{"formula": "Hg3AsClI2", "sg": "#6", "xc": "DFT-HSE06", "volume [Å³ per atom]": 36.0}
{"formula": "Nb2CN", "sg": "#51", "xc": "rev-vdW-DF2", "volume [Å³ per atom]": 11.1}
{"formula": "indium gallium antimonide (In2Ga3Sb5)", "sg": "#119", "xc": "PET-MAD-S 1.6+D3(BJ) (machine-learned potential)", "volume [Å³ per atom]": 30.8}
{"formula": "PdSnF6", "sg": "R-3", "case": "-0.75% biaxial strain in the (0001) plane", "xc": "mBEEF", "volume [Å³ per atom]": 15.5}
{"formula": "Pt2SeS", "sg": "#69", "xc": "DFT-r2SCAN", "volume [Å³ per atom]": 20.1}
{"formula": "MgLa2SiO6", "sg": "I4/m", "case": "+2.4% biaxial strain in the (001) plane", "xc": "PBEsol+D3(BJ)", "volume [Å³ per atom]": 11.1}
{"formula": "PtCoO2", "sg": "R-3m", "xc": "vdW-DF-C09", "volume [Å³ per atom]": 10.2}
{"formula": "B2Al2PAs3", "sg": "#8", "xc": "DFT-PBEsol", "volume [Å³ per atom]": 17.5}
{"formula": "CaPbMo2O8", "sg": "I-4", "xc": "PET-MAD-S 1.6 (machine-learned potential)", "volume [Å³ per atom]": 14.0}
{"formula": "strontium iridium aluminum silicide (Sr2Ir2AlSi)", "sg": "#99", "case": "(001) biaxial strain, ε = -3%", "xc": "HSE12", "volume [Å³ per atom]": 24.3}
{"formula": "Ge3Sn", "sg": "#187", "xc": "DFT-PBEsol", "volume [Å³ per atom]": 25.7}
{"formula": "Pb4SnSTe4", "sg": "#166", "xc": "DFT-r2SCAN", "volume [Å³ per atom]": 32.6}
{"formula": "In4N2PAs", "sg": "#156", "xc": "DFT-r2SCAN", "volume [Å³ per atom]": 20.8}
{"formula": "montroydite (HgO)", "case": "(001) biaxial strain, ε = -1%", "xc": "HSE06+D3", "volume [Å³ per atom]": 17.0, "measured": "unstrained HgO (Pnma): volume 16.07 Å³/atom (diffraction)"}
{"formula": "CaMgS2O8", "sg": "#164", "xc": "MACE-MPA-0 (machine-learned potential)", "volume [Å³ per atom]": 12.9}
{"formula": "silver tantalum oxide (AgTaO3)", "sg": "#167", "xc": "DFT-PBEsol", "volume [Å³ per atom]": 12.0, "measured": "AgTaO3 (R3c): volume 12.10 Å³/atom (diffraction)"}
{"formula": "Ca2SnO4", "sg": "Pbam", "case": "at 3 GPa", "xc": "DFT-HSE06", "volume [Å³ per atom]": 12.7, "measured": "Ca2SnO4 (Pbam) at ambient pressure: volume 13.02 Å³/atom (diffraction)"}
{"formula": "TiPtSi", "sg": "F-43m", "case": "at 4 GPa", "xc": "DFT-r2SCAN", "volume [Å³ per atom]": 16.5}
{"formula": "Cd3MgS3Te", "sg": "R3m", "xc": "LC-ωPBE", "volume [Å³ per atom]": 26.1}
{"formula": "zirconium nickel silicide (ZrNi2Si2)", "sg": "#69", "xc": "AM05", "volume [Å³ per atom]": 13.4, "measured": "ZrNi2Si2 (I4/mmm): volume 13.61 Å³/atom (diffraction)"}
{"formula": "Ag2AlBO4", "sg": "#82", "xc": "DFT-PBEsol", "volume [Å³ per atom]": 10.8}
{"formula": "HfGeS", "sg": "#129", "xc": "r²SCAN+SOC", "volume [Å³ per atom]": 17.3, "measured": "volume 17.25 Å³/atom (diffraction)"}
{"formula": "InGaAlBP4", "sg": "#82", "xc": "PET-MAD-S 1.6 (machine-learned potential)", "volume [Å³ per atom]": 19.0}
{"formula": "Cr2Ga", "sg": "I4/mmm", "xc": "DFT-HSE06", "volume [Å³ per atom]": 12.2}
{"formula": "intermetallic WPd2", "sg": "#71", "case": "(001) biaxial strain, ε = +1%", "xc": "r²SCAN+D3(BJ)", "volume [Å³ per atom]": 14.8}
{"formula": "WMo2", "sg": "Fd-3m", "xc": "optB86b-vdW", "volume [Å³ per atom]": 16.1}
{"formula": "K2NaLiZn2Se4", "sg": "#21", "xc": "r²SCAN+SOC", "volume [Å³ per atom]": 24.5}
{"formula": "zirconium palladium arsenide (ZrPd5As)", "sg": "#123", "xc": "OFR2", "volume [Å³ per atom]": 16.1}
{"formula": "CaMnSn", "sg": "P4/nmm", "xc": "PET-OMat-S (machine-learned potential)", "volume [Å³ per atom]": 25.4, "measured": "volume 25.16 Å³/atom (diffraction)"}
{"formula": "SnHfSi2O8", "sg": "#35", "xc": "DFT-PBEsol", "volume [Å³ per atom]": 10.0}
{"formula": "AuMg2AlTe4", "sg": "I-42m", "case": "at 1.5 GPa", "xc": "DFT-r2SCAN", "volume [Å³ per atom]": 30.9}
{"formula": "intermetallic Hf2Cr3Mn", "sg": "#166", "xc": "SCAN", "volume [Å³ per atom]": 14.0}